DFT results

r2SCAN+rVV10 run on BaCdBi2 (I4/mmm) finished: volume = 33.4 Å3/atom
r2SCAN+rVV10 run on thallium gold sulfide (TlAuS) (No. 62) finished: volume = 23.7 Å3/atom
vdW-DF-cx run on potassium calcium bismuth iodide (KCaBiI6) (No. 146) finished: volume = 43.5 Å3/atom
r2SCAN+rVV10 run on BaTl3InPo3 (No. 42) finished: volume = 36.2 Å3/atom
DFT-PBE run on scandium iron germanide (ScFe2Ge2) (No. 139) finished: volume = 15.3 Å3/atom
r2SCAN+rVV10 run on copper zirconium fluoride (CuZrF6) (No. 87) finished: volume = 15.4 Å3/atom
hybrid DFT (HSE06) run on BaHg2O2Cl2 (No. 65) finished: volume = 23.8 Å3/atom
r2SCAN+rVV10 run on Tl3AgSe2 (P21/c) finished: volume = 27.4 Å3/atom
r2SCAN+U run on CuMn2F6 (P21/c) finished: volume = 12.6 Å3/atom
DFT (r2SCAN) run on cesium lithium cadmium sulfide (CsLiCd3S4) (No. 160) finished: volume = 25.7 Å3/atom
DFT (r2SCAN) run on copper manganese telluride (Cu4MnTe4) (No. 121) finished: volume = 23.4 Å3/atom
DFT (r2SCAN) run on LiBaBr3 (Cmcm) finished: volume = 29.2 Å3/atom
r2SCAN+rVV10 run on AgIn5Po8 (No. 111) finished: volume = 37.5 Å3/atom
DFT-PBE run on Nb3Mn3Ge2As (P-62m) finished: volume = 14.8 Å3/atom
DFT (r2SCAN) run on ZrCu2Cd intermetallic (No. 225) finished: volume = 16.0 Å3/atom
DFT (r2SCAN) run on Ca2NdMn6Si6 (I4/mmm) finished: volume = 17.6 Å3/atom
r2SCAN+rVV10 run on Ca2OI2 (R-3m) finished: volume = 26.6 Å3/atom
DFT (r2SCAN) run on AcMn2GeN (No. 63) finished: volume = 17.8 Å3/atom
DFT-PBE run on alpha-As2Te3 finished: volume = 30.9 Å3/atom [experimental value: volume = 28.25 Å³/atom (diffraction)]
DFT-PBE run on Rb2BeSiS4 (No. 5) finished: volume = 27.5 Å3/atom
DFT (r2SCAN) run on rock-salt CrN (Fm-3m) finished: volume = 8.9 Å3/atom [experimental value: volume = 8.92 Å³/atom (diffraction)]
DFT (r2SCAN) run on Lu2Os3Zn intermetallic (No. 194) finished: volume = 17.2 Å3/atom
DFT (r2SCAN) run on Li3CaSiN3 (No. 2) finished: volume = 10.2 Å3/atom
r2SCAN+rVV10 run on Cs2Rb3AgAu4 intermetallic (No. 166) finished: volume = 35.0 Å3/atom